Computed values

r2SCAN+rVV10 gives LiMg7Hg7MoSe8S8 (Pm) a K0 of 50 GPa.
r2SCAN+rVV10 gives antifluorite Rb2Se a K0 of 16 GPa.
r²SCAN predicts that BaAu2O4 (I4_1/a) has a K0 of 104 GPa.
r²SCAN gives NiPd3 (P-3m1) a K0 of 180 GPa.
r²SCAN predicts that Hf6Ge5 (Ibam) has a K0 of 137 GPa.
r2SCAN+rVV10 predicts that CsTa8Si8N20 (P-6m2) has a K0 of 112 GPa.
r²SCAN gives Sc3Ge6SbTe12 (P-1) a K0 of 31 GPa.
r²SCAN predicts that Cs3Na2Ti8O18 (Pm) has a K0 of 65 GPa.
r2SCAN+rVV10 predicts that Lu2ZnSe4 (P-3m1) has a K0 of 63 GPa.
r²SCAN predicts that ZnAl2SiN4 (Pc) has a K0 of 212 GPa.
r²SCAN predicts that Zr7SnO16 (P-1) has a K0 of 191 GPa.
r²SCAN gives Co12Al11P (C2/m) a K0 of 186 GPa.
r²SCAN predicts that LuFeB2 (Pnma) has a K0 of 153 GPa.
r2SCAN+rVV10 predicts that Sr4SiTeSe (I2_12_12_1) has a K0 of 34 GPa.
r2SCAN+rVV10 gives La2Th (Immm) a K0 of 31 GPa.
r2SCAN+rVV10 gives BaO (P-6m2) a K0 of 77 GPa. Experimentally, BaO (Fm-3m) has a bulk modulus of 72 GPa (powder).
r²SCAN gives KIr8Ga6Bi2 (P4/mmm) a K0 of 76 GPa.
r²SCAN gives MgSbF5 (P21/c) a K0 of 48 GPa.
r²SCAN predicts that CaPd2Ga2 (Fddd) has a K0 of 78 GPa.
r²SCAN gives TlNb3O8 (Immm) a K0 of 72 GPa.
r²SCAN predicts that ScHf4C4N (I4/mmm) has a K0 of 238 GPa.
r2SCAN+rVV10 predicts that Sn2O3 (R-3) has a K0 of 40 GPa.
r²SCAN predicts that Mg12Zn3TcTe16 (I-43m) has a K0 of 40 GPa.
r2SCAN+rVV10 gives OsInGa2 (Pmn2_1) a K0 of 128 GPa.
r2SCAN+rVV10 predicts that InAl3Sb4 (Pmn21) has a K0 of 54 GPa.
r²SCAN predicts that Ti5AlSb3 (Pnma) has a K0 of 104 GPa.
r²SCAN predicts that Zr2CN (Fd-3m) has a K0 of 248 GPa.
r²SCAN predicts that Se4S (C2) has a K0 of 13 GPa.
r2SCAN+rVV10 predicts that Pt3Rh4Se13 (P-3) has a K0 of 68 GPa.
r2SCAN+rVV10 predicts that Ba2AuO3 (C2/m) has a K0 of 82 GPa.
r²SCAN gives Al4Zr3Ta3N12 (R-3m) a K0 of 211 GPa.
r²SCAN predicts that clinoenstatite (MgSiO3) (P2_1/c) has a K0 of 116 GPa. Experimentally, it has a bulk modulus of 111.1 GPa (single crystal, single-crystal X-ray diffraction under pressure).